Calculated properties

ScFe4Sn in F-43m | DFT (r2SCAN) | cell volume per atom 14.9 Å^3/atom
C12H12Br4O2 in C2/c | r²SCAN+rVV10 | cell volume per atom 11.8 Å^3/atom
orthorhombic CrSnO(BO$_3$) in Pnma | r²SCAN+U | cell volume per atom 12.0 Å^3/atom
orthorhombic Hf$_2$TaGe$_6$ in C222 | DFT (r2SCAN) | cell volume per atom 17.0 Å^3/atom
Zr2O in P312 | DFT (r2SCAN) | cell volume per atom 16.0 Å^3/atom
triclinic K$_4$MnRu$_4$(CO$_3$)$_8$·8H$_2$O in P$\bar{1}$ | r²SCAN+U+rVV10 | cell volume per atom 10.8 Å^3/atom
half-Heusler YAuSn | DFT (r2SCAN) | cell volume per atom 25.0 Å^3/atom; vs observed: YAuSn (P63mc): volume = 22.87 Å³/atom (diffraction)
triclinic C$_6$H$_8$F$_5$NS in P$\bar{1}$ | r²SCAN+rVV10 | cell volume per atom 9.7 Å^3/atom; vs observed: volume = 10.81 Å³/atom (153 K, diffraction)
cubic Y$_4$SbTe$_3$ in Pm$\bar{3}$m | r²SCAN+rVV10 | cell volume per atom 29.0 Å^3/atom
triclinic C$_{36}$H$_{22}$F$_{10}$ in P$\bar{1}$ | r²SCAN+rVV10 | cell volume per atom 9.8 Å^3/atom
monoclinic Ba$_2$SrNpO$_6$ in P2$_1$/c | DFT (r2SCAN) | cell volume per atom 17.2 Å^3/atom
Ba2HgF6 in Immm | DFT (r2SCAN) | cell volume per atom 17.8 Å^3/atom
YCu2AlGe in I4mm | DFT (r2SCAN) | cell volume per atom 16.9 Å^3/atom
TlSc(CO3)2 in C2/c | DFT (r2SCAN) | cell volume per atom 13.2 Å^3/atom
rhombohedral Cs$_8$Ga$_{11}$Cl in R$\bar{3}$c | DFT (r2SCAN) | cell volume per atom 36.8 Å^3/atom
monoclinic ZnCrAs$_2$O$_7$ in P2$_1$/c | r²SCAN+U | cell volume per atom 12.4 Å^3/atom
tetragonal Nb$_2$NiPd$_9$ in P4/mmm | DFT (r2SCAN) | cell volume per atom 14.9 Å^3/atom
Ho3YN4 in Pm-3m | DFT (r2SCAN) | cell volume per atom 14.4 Å^3/atom
orthorhombic CdInBr$_3$ in Pnma | r²SCAN+rVV10 | cell volume per atom 29.4 Å^3/atom
Pb2NpO5 in Immm | DFT (r2SCAN) | cell volume per atom 16.4 Å^3/atom
hexagonal CaPt$_4$Al$_6$ in P$\bar{6}$m2 | DFT (r2SCAN) | cell volume per atom 16.7 Å^3/atom
tetragonal Sc$_2$FePtC in P4/mmm | DFT (r2SCAN) | cell volume per atom 15.0 Å^3/atom
monoclinic K$_2$(H$_6$TeO$_6$)(NO$_3$)$_2$·2H$_2$O in P2$_1$/c | DFT (r2SCAN) | cell volume per atom 11.0 Å^3/atom; vs observed: volume = 11.25 Å³/atom (diffraction)
hexagonal Au$_2$InSb in P$\bar{6}$m2 | DFT (r2SCAN) | cell volume per atom 22.9 Å^3/atom